Simulation summary

At the M08-SO level, Cu4P3Se4 (P-1) shows a calculated band gap of 3.98 eV.

At the r2SCAN meta-GGA level, tetragonal ruthenium nickel silicide Ru2NiSi2 (I4mm) shows a volumetric mass density of 8.729 g/cm3, a mean nearest-neighbour (NN) spacing of 2.418 Å, an a-axis length of 2.880 Å, a lattice constant c of 14.54 Å and a Si-site bond distance averaged over the first neighbor shell of 2.586 Å.

Experiment gives unstrained AlMn (τ, P4/mmm) an ordered moment of 1.94 μB (for Mn). At the WC level, tetragonal intermetallic AlMn (P4/mmm) (under biaxial strain of +2.4% in the (001) plane) (remark: not the ground state) shows an electronic DOS in a window of about ±0.4 eV centered on the Fermi energy of 1.542 states/eV per atom and a maximum spin magnetic moment on a single atom of 1.726 μB.

At the r2SCAN meta-GGA level, tetragonal intermetallic TaTi2Mo13 (P4/mmm) shows a volumetric mass density of 10.05 g/cm3, a mean nearest-neighbour (NN) spacing of 2.728 Å, an a-axis length of 6.315 Å, a lattice constant c of 6.313 Å and a Ti-site bond length averaged over the 8 nearest neighbours of 2.735 Å.

According to vdW-DF-cx, cubic Cu3PS4 (P-43m) has a compression modulus of 84 GPa.

According to B1WC, cubic magnesium molybdenum selenide MgMo5Se8 (F-43m) has a cell volume per atom of 20.9 Å³ per atom.

According to DFT (PBEsol), hexagonal intermetallic UHg2 (P6/mmm) (under biaxial strain of +1.2% in the (0001) plane) has an electronic DOS in a window of about ±0.2 eV centered on the Fermi energy of 1.419 states/eV per atom, an avg. Fermi velocity vF of 1.979 10⁵ m/s, a spin polarization near the Fermi level of 62.64 %, a maximum spin magnetic moment on a single atom of 2.595 μB, a total energy per atom referenced to zero strain of 3.578 meV per atom and a mean biaxial stress (tension positive) of 2.226 GPa.

According to DFT (PBEsol), beta-WB (under biaxial strain of +2.4% in the (001) plane) has an electronic DOS in a window of about ±0.2 eV centered on the Fermi energy of 0.441 states/eV per atom, an avg. Fermi velocity vF of 6.410 10⁵ m/s, a total energy per atom referenced to zero strain of 20.24 meV per atom and a mean biaxial stress (tension positive) of 12.73 GPa.

At the DD-RSH-CAM level, Ag2AsOF5 (Imm2) (-1% biaxial strain in the (001) plane) (remark: doubtful: the result may have an error that comes from the set-up or the analysis) shows a strong optical absorption onset E_onset at 10 μm⁻¹ of 8.595 eV.

At the PET-OMAD-S (machine-learned potential) level, rhombohedral ordered In0.2Ga0.8P0.2As0.8 (R3m) shows a lowest optical phonon frequency at Γ (imaginary shown as negative) of 34.40 1/cm.

In experiments on unstrained ZnTe (F-43m), the volume is 28.08 Å³/atom (diffraction). At the Stillinger-Weber (force field) level, hexagonal zinc telluride ZnTe (P6422) (under biaxial strain of -3.6% in the (11-20) plane) (remark: doubtful: it relaxed to a cell whose proportions differ from the given one's by over 8%) shows a cell volume per atom of 26.8 Å³ per atom.

According to HSE06 hybrid DFT, tetragonal gold silicide Au4Si (I4/m) has an electronic DOS in a window of about ±0.2 eV centered on the Fermi energy of 0.215 states/eV per atom.

According to GW (G₀W₀@r2SCAN), monoclinic Ge6Se5Te (C2/m) ([100] axis strained uniaxially by +1.5%) (remark: doubtful: the gap is so narrow that the bands may be crossed or inverted) has a calculated band gap of 0.08 eV.

According to DFT (PBEsol), trigonal gold tin antimonide AuSnSb (P3m1) has a cell volume per atom of 24.4 Å³ per atom.

According to r2SCAN+SOC, tetragonal intermetallic ZrPt2Sn (P42/mmc) has a formation enthalpy of -0.66 eV atom⁻¹.

According to PET-OMat-S (machine-learned potential), tetragonal intermetallic Zr4RuCo (I422) has a lowest optical phonon frequency at Γ (imaginary shown as negative) of 82.83 1/cm.

At the DFT (PBEsol) level, tetragonal PuNTe (P4/nmm) (under biaxial strain of +2% in the (001) plane) shows an a-axis length of 3.934 Å, a lattice constant c of 7.206 Å, a volumetric mass density of 11.48 g/cm3, a mean nearest-neighbour (NN) spacing of 2.562 Å, a smallest first-neighbour distance of nitrogen of 2.240 Å and a distance from nitrogen to the furthest atom in its first coordination sphere of 2.240 Å.

As measured, unstrained GeS2 (I-42d) has a volume of 22.88 Å³/atom (diffraction). At the HSE06 hybrid DFT level, tetragonal GeS2 (I-42d) (under biaxial strain of -1% in the (100) plane) shows a cell volume per atom of 24.3 Å³ per atom.

At the HLE17 level, tetragonal silver indium selenide AgInSe2 (P42/m) ([100] axis strained uniaxially by -0.5%) shows a hole effective mass mh* harmonically averaged over directions of 1.603 mₑ.

At the EAM (force field) level, hexagonal intermetallic Ti2WCu6 (P6/mmm) shows a cell volume per atom of 13.8 Å³ per atom.

According to DFT (PBEsol), Mg2IrCuO6 (R3) has a formation enthalpy of -1.48 eV atom⁻¹.

At the rVV10 level, C8H9N3O2Se2 (P-1) (remark: without LO-TO splitting) shows a highest optical phonon frequency at Γ of 3132 1/cm.

At the r2SCAN meta-GGA level, Y3NiZn2Al3 (P-62m) (+2% uniaxial strain along [0001]) shows a cell volume per atom of 19.5 Å³ per atom.

At the r2SCAN meta-GGA level, SrGa6 (Pm-3m) shows a cell volume per atom of 29.2 Å³ per atom.